First-principles data

Task: estimate the DD-r²SCANH with spin-orbit coupling result for Ag2 Rb1 S1 Se3 V1 (space group P1).
Answer: calculated band gap 1.9 eV

Q: What does HSE06 give for Cd2 Se3 Zn1 (space group Imm2)?
A: The calculated band gap is 1.7 eV.
In the lab, Cd2 Se3 Zn1 (alloy, P63mc) shows a band gap of 1.99 eV (295 K, photoluminescence).

Task: estimate the HSE06 result for aluminum thiophosphate (AlPS4) (space group I-4).
Answer: calculated band gap 3.6 eV

Task: estimate the HSE06 result for Ir8 O36 Pb3 Sr9 (space group R32).
Answer: calculated band gap 1.8 eV

Task: estimate the HSE06 result for Cs2 Ni1 S1 Te2 (space group P-1).
Answer: calculated band gap 1.6 eV

Task: estimate the HSE06 result for Ag1 Ge1 H2 I3 S1 (space group Cc).
Answer: calculated band gap 2.4 eV

Q: What does HSE06 give for Cl6 Na2 V1 (space group R-3)?
A: The calculated band gap is 2.4 eV.

Q: What does r2SCAN give for Mg3 N3 Y1 (space group P63/mmc)?
A: The calculated band gap is 2.4 eV.

Task: estimate the r²SCAN+rVV10 result for Ba1 Bi1 Pt1 (space group F-43m).
Answer: calculated band gap 0.0 eV

Q: What does G0W0 with spin-orbit coupling give for As1 Ba6 H6 I3 (space group R-3m)?
A: The calculated band gap is 2.4 eV.

Task: estimate the HSE06 result for ordered AgInTe1.5Se0.5 (space group C2).
Answer: calculated band gap 0.9 eV

Q: What does r2SCAN give for Al2 Ba1 Ir6 Sb2 Sc6 (space group P-4m2)?
A: The calculated band gap is 0.0 eV.

Q: What does GW (G0W0@r²SCAN) give for potassium wolframate (K2WO4) (space group C2/m)?
A: The calculated band gap is 7.3 eV.

Task: estimate the HSE06 result for NbVO5 (space group P4/n).
Answer: calculated band gap 3.2 eV

Task: estimate the HSE06 result for B1 O3 P1 Sr3 (space group P63/mmc).
Answer: calculated band gap 3.0 eV

Task: estimate the r2SCAN result for In2 O26 Zn23 (space group Amm2).
Answer: calculated band gap 1.0 eV